Formula & Space group & System & Functional & Calculated E$_g$ (direct) [eV] & experiment \\
\hline
Ga3InN4 & Cm & (010) surface, 5.0 Å film & HSE06@PBE & 1.833 & Ga3InN4 (alloy, P63mc): band gap 2.55 eV (film, 105 nm, 295 K, optical transmission) \\